DFT results

CaYAgSe3 [P2_1/m, no. 11] by r²SCAN+rVV10 -> highest phonon frequency 239 cm-1, highest longitudinal phonon frequency at gamma 239 cm-1, mean phonon frequency 131 cm-1, Debye temperature of the mean phonon frequency 252 K, widest phonon gap 0 cm-1, zero point energy 24.4 meV/atom
SrRu3O12 [R3c, no. 161] by r²SCAN (remark: has imaginary modes; may be too low, without LO-TO splitting) -> highest phonon frequency 971 cm-1
PbFCl-type NdSF by r²SCAN -> highest phonon frequency 413 cm-1, highest longitudinal phonon frequency at gamma 409 cm-1, mean phonon frequency 211 cm-1, Debye temperature of the mean phonon frequency 406 K, widest phonon gap 6 cm-1, zero point energy 39.3 meV/atom
silicon telluride (Si2Te3) [P-31m, no. 162] by r²SCAN+rVV10 -> highest phonon frequency 492 cm-1, mean phonon frequency 162 cm-1, Debye temperature of the mean phonon frequency 312 K, widest phonon gap 128 cm-1, zero point energy 30.2 meV/atom, isochoric specific heat at 298 K 0.265 J/(g K)
trirutile cobalt antimonate by r²SCAN+U -> highest phonon frequency 793 cm-1, mean phonon frequency 396 cm-1, Debye temperature of the mean phonon frequency 760 K, widest phonon gap 40 cm-1, zero point energy 73.6 meV/atom, isochoric specific heat at 298 K 0.411 J/(g K)
Bi2Te [P-3m1, no. 164] by r²SCAN+rVV10 (remark: may be too low, without LO-TO splitting) -> highest phonon frequency 137 cm-1
YAgSeS [Cmm2, no. 35] by r²SCAN -> highest phonon frequency 313 cm-1, highest longitudinal phonon frequency at gamma 306 cm-1, mean phonon frequency 141 cm-1, Debye temperature of the mean phonon frequency 271 K, widest phonon gap 0 cm-1, zero point energy 26.2 meV/atom
Rb3MnO3 [P2_1/c, no. 14] by r²SCAN+U -> highest phonon frequency 630 cm-1, highest longitudinal phonon frequency at gamma 627 cm-1, mean phonon frequency 219 cm-1, Debye temperature of the mean phonon frequency 420 K, widest phonon gap 65 cm-1, zero point energy 40.7 meV/atom
RbSmTe2 [R-3m] by r²SCAN+rVV10 -> highest phonon frequency 162 cm-1, highest longitudinal phonon frequency at gamma 162 cm-1, mean phonon frequency 90 cm-1, Debye temperature of the mean phonon frequency 172 K, widest phonon gap 0 cm-1, zero point energy 16.7 meV/atom
La6RhO12 [R-3, no. 148] by r²SCAN -> highest phonon frequency 616 cm-1, mean phonon frequency 278 cm-1, Debye temperature of the mean phonon frequency 532 K, widest phonon gap 17 cm-1, zero point energy 51.6 meV/atom, isochoric specific heat at 298 K 0.354 J/(g K)
Ba3Fe2SnO9 [P-3m1, no. 164] by r²SCAN+U (remark: may be too low, without LO-TO splitting) -> highest phonon frequency 680 cm-1
Y2Cl3 [C2/m] by r²SCAN+rVV10 -> highest phonon frequency 279 cm-1, highest longitudinal phonon frequency at gamma 269 cm-1, mean phonon frequency 167 cm-1, Debye temperature of the mean phonon frequency 321 K, widest phonon gap 0 cm-1, zero point energy 31.1 meV/atom
Cs3Al2F9 [P6_3/mmc, no. 194] by r²SCAN -> highest phonon frequency 720 cm-1, highest longitudinal phonon frequency at gamma 720 cm-1, mean phonon frequency 271 cm-1, Debye temperature of the mean phonon frequency 520 K, widest phonon gap 65 cm-1, zero point energy 50.4 meV/atom
LiRaYS3 [Cmcm] by r²SCAN -> highest phonon frequency 449 cm-1, highest longitudinal phonon frequency at gamma 449 cm-1, mean phonon frequency 205 cm-1, Debye temperature of the mean phonon frequency 394 K, widest phonon gap 49 cm-1, zero point energy 38.2 meV/atom
Fe2Ni [Cmcm] by r²SCAN -> highest phonon frequency 321 cm-1, mean phonon frequency 209 cm-1, Debye temperature of the mean phonon frequency 401 K, widest phonon gap 0 cm-1, zero point energy 38.8 meV/atom, isochoric specific heat at 298 K 0.401 J/(g K) [experiment: Fe2Ni (alloy, Fm-3m): Debye temperature = 372.7 K (from elastic constants, from ultrasonic elastic constants at 298 K)]
La3AgGeS7 [P6_3, no. 173] by r²SCAN -> highest phonon frequency 430 cm-1, highest longitudinal phonon frequency at gamma 430 cm-1, mean phonon frequency 187 cm-1, Debye temperature of the mean phonon frequency 360 K, widest phonon gap 65 cm-1, zero point energy 34.9 meV/atom
half-Heusler ScPdBi [F-43m, no. 216] by r²SCAN (remark: may be too low, without LO-TO splitting) -> highest phonon frequency 231 cm-1
Sr3Mn2O6 [I4/mmm, no. 139] by r²SCAN+U -> highest phonon frequency 749 cm-1, highest longitudinal phonon frequency at gamma 693 cm-1, mean phonon frequency 298 cm-1, Debye temperature of the mean phonon frequency 571 K, widest phonon gap 0 cm-1, zero point energy 55.3 meV/atom
palladium selenate (PdSeO4) [C2/c, no. 15] by r²SCAN -> highest phonon frequency 864 cm-1, highest longitudinal phonon frequency at gamma 858 cm-1, mean phonon frequency 390 cm-1, Debye temperature of the mean phonon frequency 747 K, widest phonon gap 164 cm-1, zero point energy 72.5 meV/atom
Sr2AuP [P2_1/m, no. 11] by r²SCAN+rVV10 -> highest phonon frequency 251 cm-1, highest longitudinal phonon frequency at gamma 251 cm-1, mean phonon frequency 117 cm-1, Debye temperature of the mean phonon frequency 225 K, widest phonon gap 6 cm-1, zero point energy 21.8 meV/atom
Mn2FeGe5 [P-4n2] by r²SCAN (remark: may be too low, without LO-TO splitting) -> highest phonon frequency 330 cm-1
Ba5Bi2O2 [P4/mmm, no. 123] by r²SCAN+rVV10 -> highest phonon frequency 356 cm-1, mean phonon frequency 112 cm-1, Debye temperature of the mean phonon frequency 214 K, widest phonon gap 22 cm-1, zero point energy 20.7 meV/atom, isochoric specific heat at 298 K 0.191 J/(g K)
Ca4Ta2O9 [P-3c1, no. 165] by r²SCAN -> highest phonon frequency 776 cm-1, mean phonon frequency 345 cm-1, Debye temperature of the mean phonon frequency 663 K, widest phonon gap 0 cm-1, zero point energy 64.2 meV/atom, isochoric specific heat at 298 K 0.437 J/(g K)
YCuF5 [C2/c, no. 15] by r²SCAN -> highest phonon frequency 658 cm-1, highest longitudinal phonon frequency at gamma 658 cm-1, mean phonon frequency 257 cm-1, Debye temperature of the mean phonon frequency 492 K, widest phonon gap 14 cm-1, zero point energy 47.7 meV/atom
Re3As7 [Im-3m] by r²SCAN -> highest phonon frequency 273 cm-1, mean phonon frequency 179 cm-1, Debye temperature of the mean phonon frequency 343 K, widest phonon gap 0 cm-1, zero point energy 33.3 meV/atom, isochoric specific heat at 298 K 0.215 J/(g K)
SnNb3(PO4)6 [R3, no. 146] by r²SCAN (remark: has imaginary modes; may be too low, without LO-TO splitting) -> highest phonon frequency 1244 cm-1
CaY2S4 [Fd-3m] by r²SCAN+rVV10 -> highest phonon frequency 359 cm-1, highest longitudinal phonon frequency at gamma 359 cm-1, mean phonon frequency 197 cm-1, Debye temperature of the mean phonon frequency 377 K, widest phonon gap 24 cm-1, zero point energy 36.6 meV/atom
spinel CdCr2S4 [Fd-3m] by r²SCAN -> highest phonon frequency 389 cm-1, mean phonon frequency 238 cm-1, Debye temperature of the mean phonon frequency 456 K, widest phonon gap 0 cm-1, zero point energy 44.2 meV/atom, isochoric specific heat at 298 K 0.448 J/(g K) [experiment: Debye temperature = 415 K (spinel, 172 to 673 K, calorimetric, heat capacity)]
barium nickel pyrophosphate (BaNiP2O7) [P-1, no. 2] by r²SCAN+U -> highest phonon frequency 1253 cm-1, highest longitudinal phonon frequency at gamma 1253 cm-1, mean phonon frequency 472 cm-1, Debye temperature of the mean phonon frequency 906 K, widest phonon gap 131 cm-1, zero point energy 87.9 meV/atom
Y3ScO6 [Cmc2_1, no. 36] by r²SCAN -> highest phonon frequency 700 cm-1, highest longitudinal phonon frequency at gamma 693 cm-1, mean phonon frequency 330 cm-1, Debye temperature of the mean phonon frequency 633 K, widest phonon gap 0 cm-1, zero point energy 61.4 meV/atom
Zn2MoO4(SeO3) [P2_1, no. 4] by r²SCAN -> highest phonon frequency 962 cm-1, highest longitudinal phonon frequency at gamma 962 cm-1, mean phonon frequency 359 cm-1, Debye temperature of the mean phonon frequency 688 K, widest phonon gap 108 cm-1, zero point energy 66.7 meV/atom
strontium hydroxide (Sr(OH)2) [Pnma, no. 62] by r²SCAN -> highest phonon frequency 3784 cm-1, mean phonon frequency 802 cm-1, Debye temperature of the mean phonon frequency 1538 K, widest phonon gap 2576 cm-1, zero point energy 149.1 meV/atom, isochoric specific heat at 298 K 0.681 J/(g K)